{"compound": "IGZO", "space_group": "No. 160", "system": "+2.4% (0001) biaxial strain", "method": "r²SCAN+SOC", "theoretical minimum direct energy gap [eV]": 1.536, "experimental value": "unstrained InGaZnO4 (R-3m): band gap 3.5 eV (single crystal)"}
{"compound": "NaAgCl₂", "space_group": "No. 123", "method": "rev-vdW-DF2", "theoretical minimum direct energy gap [eV]": 3.246}
{"compound": "NaCl-type strontium telluride", "method": "PBE0", "theoretical minimum direct energy gap [eV]": 3.912, "experimental value": "smallest direct gap 3.6 eV (optical spectroscopy)"}
{"compound": "ordered ScIn₀.₅Ga₀.₅O₃", "space_group": "No. 164", "system": "uniaxially strained by +3% along [11-20], zero transverse strain", "method": "DFT-PBE", "theoretical minimum direct energy gap [eV]": 1.763}